Calculated properties

Within SevenNet-0 (machine-learned potential), K2InH5 (P4/mmm) is found to have a V/N of 16.9 A^3/atom.

PtIrGe (F-43m, #216) was studied in LDA (remark: without LO-TO splitting), where its ω<sub>max</sub>(Γ) equals 259 cm^-1.

Within PBEsol, SrSn2Bi (P4/mmm) is found to have a V/N of 28.7 A^3/atom.

Within r2SCAN, ScBa<sub>2</sub>AsS<sub>3</sub>O<sub>3</sub> (Fmm2, #42) is found to have a V/N of 19.5 A^3/atom.

Within HSE06, Hf3ZrO8 (C2/m) is found to have a theoretical minimum vertical band gap of 5.473 eV.

Within LAK, W2TaMo3 (P2/m) (on the lattice of Ti2TaMo3) is found to have a theoretical bandgap of 0.00 eV.

Within Stillinger-Weber (force field), ordered Zn<sub>0.25</sub>Cd<sub>0.75</sub>Se (Amm2, #38) is found to have a highest Γ-point phonon frequency of the simulation cell of 338.4 cm^-1 and a mixing energy relative to CdSe and ZnSe in the P42/mnm structure of 11.38 meV atom⁻¹.

Within r2SCAN, In<sub>5</sub>NP<sub>3</sub>As (Imm2, #44) ([100] axis strained uniaxially by -1%) is found to have a V/N of 23.7 A^3/atom.

Within HSE06, Mn<sub>2</sub>P (P4/nmm, #129) (remark: not the ground state; doubtful) is found to have a B<sub>0</sub> of 71 GPa.

Ta<sub>2</sub>NbZrGe<sub>2</sub> (P4mm, #99) was studied in r2SCAN+SOC, where its DOS within ~0.2 eV of E<sub>F</sub> equals 0.408 states/eV per atom.

CuSbSe (Pnma, #62) was studied in PBEsol, where its theoretical bandgap equals 0.00 eV.

Within PBEsol, full-Heusler SnNi<sub>2</sub>Ti is found to have a DOS within ~0.2 eV of E<sub>F</sub> of 0.654 states/eV per atom and an average Fermi velocity of 3.123 10⁵ m/s.

GaHf<sub>2</sub>As<sub>3</sub> (P-4m2, #115) was studied in HSE06 (remark: doubtful: it includes the strain energy of another functional's geometry), where its enthalpy of formation equals -0.82 eV per atom.

Within r2SCAN, wurtzite-kesterite SnZnAg<sub>2</sub>S<sub>4</sub> is found to have an electron effective mass of 0.16 m_0.

Within PET-OMat-S (machine-learned potential), B<sub>6</sub>Ge (R-3m, #166) is found to have an enthalpy of formation of 0.06 eV per atom.

Al<sub>4</sub>CuW (I4/mmm, #139) was studied in HSE06, where its DOS within ~0.2 eV of E<sub>F</sub> equals 0.124 states/eV per atom.

Ti<sub>2</sub>Mg<sub>2</sub>SrO<sub>7</sub> (Imm2, #44) (at 4 gigapascals) was studied in PBEsol, where its V/N equals 10.7 A^3/atom.

CuPdAs (P4/nmm) was studied in LDA, where its theoretical bandgap equals 0.00 eV.

Within HSE06, Mo<sub>2</sub>ZrN<sub>3</sub> (R32, #155) is found to have a theoretical bandgap of 0.00 eV.

Within PBEsol, BiSrBaF (P4/nmm, #129) (remark: doubtful) is found to have a mean electronic dielectric constant ε<sub>∞</sub> of 7.799 and a direction-averaged n(0) of 2.793.

Zn<sub>2</sub>Hg<sub>3</sub>CdTe<sub>6</sub> (P3m1, #156) was studied in r2SCAN, where its density equals 6.738 g/cc, its nearest-neighbor distance averaged over all atoms equals 2.746 angstrom, its a equals 4.530 angstrom, its lattice constant c equals 22.33 angstrom and its average distance from the Te site to its 4 nearest neighbors equals 2.782 angstrom.

Within B3PW91, Y<sub>2</sub>O<sub>2</sub>Te (I4/mmm, #139) (under biaxial strain of +1.6% in the (110) plane, other dimensions fixed) is found to have a theoretical minimum vertical band gap of 3.442 eV.

Within PET-OMat-S (machine-learned potential), Cu3Au-type Pt<sub>3</sub>Ge is found to have a lowest zone-center optical phonon frequency (negative if imaginary) of 37.61 cm^-1.

ordered TiPtPdIn<sub>0.5</sub>Al<sub>0.5</sub> (P-4m2, #115) was studied in MACE-MPA-0 (machine-learned potential) (remark: doubtful: it relaxed to a cell whose proportions differ from the given one's by over 8%), where its enthalpy of formation equals -0.80 eV per atom.

BaSr2Pb3SeS5 (Cm) was studied in HSE06, where its theoretical bandgap equals 2.40 eV.

Within MACE-MPA-0 (machine-learned potential), Ag6Zn (C2/m) is found to have a V/N of 17.6 A^3/atom.

Rb2LaAgI6 (P-3m1) was studied in optB88-vdW, where its V/N equals 43.2 A^3/atom.

Within HSE06, W5Mo3 (Pm) is found to have a theoretical bandgap of 0.00 eV.

Within r2SCAN, ZnSe (P42/mnm) is found to have an enthalpy of formation of -0.79 eV per atom. Experiment gives ZnSe (F-43m) a formation enthalpy of -39.9 kcal/mol.

Within r2SCAN, Ga3Al2AsP4 (Imm2) is found to have a lowest zone-center optical phonon frequency (negative if imaginary) of 75.41 cm^-1.

Within r2SCAN, SnPbSTe (C2/m, #12) (remark: doubtful: the gap is so narrow that the bands may be inverted) is found to have a m<sub>h</sub>* (harmonic average over directions) of 0.081 m_0.

Within r2SCAN, rock-salt GeTe is found to have a V/N of 26.7 A^3/atom. When it is measured, the volume is 27.16 Å³/atom (diffraction).